Calculated properties

With DD-r2SCANH, we obtain for Ge substituting for Se in zinc-blende MgSe (F-43m) (1 in 27) a net spin magnetization integrated over the cell of 2 μB and a maximum local spin moment of 0.606 μB.
Calculations on a (10-10)-oriented TaW6 surface (R-3) (film 6.8 angstroms in thickness) with r2SCAN meta-GGA yield a work function φ of 4.56 eV.
With r2SCAN+rVV10, we obtain for a Pb_Ge center in GeI2 (germanium diiodide) (P63mc) (substituted fraction x = 1/8) a calculated width of the largest electronic gap close to E_F of 2.189 eV and a calculated ε(lowest unoccupied) − ε(highest occupied) of 2.189 eV. In experiments on undoped GeI2 (P-3m1), the band gap is 2.59 eV (optical measurement).
Calculations on a neutral Ba interstitial in Ba4CaAl5Sn (P-6m2) (33-atom cell) with r2SCAN meta-GGA yield a N(E) within ~0.4 eV of E_F of 0.324 states/eV per atom.
With DFT (PBEsol), we obtain for the (11-20) surface of InMnVF6 (P312) (8.2 Å film) an electron affinity of 4.32 eV.
With DFT (PBEsol), we obtain for a (100)-oriented Ba2SrAg surface (Pnma) (film 8.5 angstroms in thickness) a surface energy γ of 0.44 J/m^2.
With r2SCAN+D3(BJ)-ATM, we obtain for the (100) surface of Zn6S5Te (C2) (11.6 Å film) a valence band maximum below the vacuum level of 5.88 eV.
Calculations on a V_La (q = 0) center in LaZrTaN3 (P21/m) (24-atom cell, chemical potentials of the pure elements) with WC (remark: doubtful: it includes the strain energy of another functional's geometry) yield a formation energy E_f of 4.33 eV.
Calculations on Na3CrSiCO7 (P21/m) with DFT (PBEsol) yield a volume per atom of 11.5 A^3/atom.
With vdW-DF2, we obtain for a Ge_O center (site 2 of 2) in SrNi4O8 (R-3m) (substituted fraction x = 1/16) (remark: doubtful: the moment doesn't fit the electron count, so bands are partly filled on this k-mesh) a net spin magnetization integrated over the cell of 3.45 μB and a maximum local spin moment of 0.880 μB.
Calculations on a Se_As center in InGa3P2As2 (Amm2) (substituted fraction x = 1/8) with r2SCAN meta-GGA yield a substitution energy E_sub of 0.51 eV.
Calculations on Ra4TeSH4 (Cmmm) with HSE06 hybrid DFT yield a calculated E_g of 2.81 eV.